Q: What does PBEsol give for CaSO4 (I41/a, No. 88) (on the lattice of CaSeO4)?
A: The mean distance to the nearest neighbour is 1.671 Å and the mean distance from the S site to its 4 nearest neighbours is 1.496 Å.

Q: What does SevenNet-l3i5 (machine-learned potential) give for CaTe (Pm-3m, No. 221) (at 1.5 GPa)?
A: The volume is 29.2 Å³ per atom.
Experimentally, CaTe (Fm-3m) at ambient pressure has a volume of 31.93 Å³/atom (diffraction).

Task: estimate the GW (G₀W₀@r2SCAN) result for CSe2 (P42/mnm).
Answer: computed smallest direct gap 4.492 eV

Q: What does WC give for Bi2Pb2O7 (Fd-3m)?
A: The computed band gap is 1.95 eV.

Q: What does LDA give for Cu5Ru3Ti8 (P4mm, No. 99)?
A: The density of states within about 0.4 eV of the Fermi level is 1.027 states/eV per atom.

Q: What does HSE06 give for Ti2BiNaO6 (C2/c, No. 15)?
A: The elastic Debye temperature is 298.7 K.

Task: estimate the MACE-MPA-0 (machine-learned potential) result for Ga3Co4Fe (R-3m, No. 166).
Answer: shear modulus (Hill average) 86.17 GPa, Young's modulus (Hill average) 224.3 GPa, elastic constant C11 334.3 GPa, elastic constant C12 134.1 GPa, elastic constant C13 106.4 GPa and elastic constant C33 335.4 GPa

Q: What does LDA give for TaNbS2Se2 (C2/m, No. 12)?
A: The density of states within about 0.2 eV of the Fermi level is 0.569 states/eV per atom.

Q: What does HSE06 give for W3BC3 (Imm2)?
A: The density of states within about 0.2 eV of the Fermi level is 0.436 states/eV per atom.

Task: estimate the PBEsol result for AlB2P3 (P63mc, No. 186).
Answer: reflectance at 589 nm 32.02 %, refractive index at 589 nm 3.587, extinction coefficient at 589 nm 0.257, refractive index at 193 nm 1.798 and extinction coefficient at 193 nm 3.150

Q: What does r²SCAN give for Rh3Zn (Imm2) (-0.75% biaxial strain in the (100) plane)?
A: The lattice constant a is 2.738 Å, the lattice constant b is 8.557 Å, the lattice constant c is 4.628 Å, the density is 11.46 g/cm³, the mean distance to the nearest neighbour is 2.616 Å and the shortest distance from Zn to its first shell of neighbours is 2.616 Å.

Task: estimate the r²SCAN result for Ni2Mn (C2/m, No. 12) (+1.5% uniaxial strain along [010]).
Answer: longest distance from Mn to its first shell of neighbours 2.567 Å

Q: What does HSE12s give for GaPdW4S8 (F-43m, No. 216)?
A: The volume is 18.0 Å³ per atom.

Task: estimate the PET-OMat-S (machine-learned potential) result for TaRuSi (Pnma).
Answer: energy of formation -0.66 eV per atom

Task: estimate the SG4 result for TaIr3Al2 (P4/mmm).
Answer: density of states within about 0.2 eV of the Fermi level 0.269 states/eV per atom, shear modulus (Hill average) 145.2 GPa, Young's modulus (Hill average) 369.7 GPa, elastic constant C11 476.4 GPa, elastic constant C12 148.7 GPa and elastic constant C13 192.6 GPa

Q: What does r2SCAN0 give for CS14 (R-3m, No. 166) (at 4.5 GPa)?
A: The computed band gap is 4.11 eV.

Task: estimate the LDA result for Ta2NbRu3 (P4/mmm).
Answer: computed band gap 0.00 eV

Q: What does SG4 give for ZnCd3S3Te (P3m1, No. 156)?
A: The volume is 25.5 Å³ per atom.

Q: What does SCAN+rVV10 give for rhombohedral NbKO3 (R3m, No. 160) (-4.5% biaxial strain in the (11-20) plane, other dimensions held) (remark: doubtful)?
A: The hole mass (harmonic mean over directions) is 1.408 m_e.

Task: estimate the r2SCAN+D3(BJ) result for PtSnTiSe6 (P3m1, No. 156) (-1% uniaxial strain along [1-100]).
Answer: mean transverse strain 0.356 %

Q: What does MACE-MPA-0 (machine-learned potential) give for HfIn2Br2I4 (C2/m, No. 12) (-1.5% biaxial strain in the (100) plane)?
A: The energy relative to the unstrained cell is 1.103 meV/atom and the mean in-plane stress, positive in tension is -0.288 GPa.

Q: What does HSE06 give for Al6O (R-3m, No. 166)?
A: The volume is 21.5 Å³ per atom.

Q: What does HSE06 give for ordered Hf0.5Ti0.5Au (C2/m, No. 12) (+2.4% uniaxial strain along [100])?
A: The net moment is 0.41 μB per atom.

Task: estimate the PET-OMat-S (machine-learned potential) result for SnTe2 (Pa-3, No. 205).
Answer: longitudinal speed of sound in a polycrystal 2.596 km/s, transverse speed of sound in a polycrystal 0.997 km/s and elastic Debye temperature 100.9 K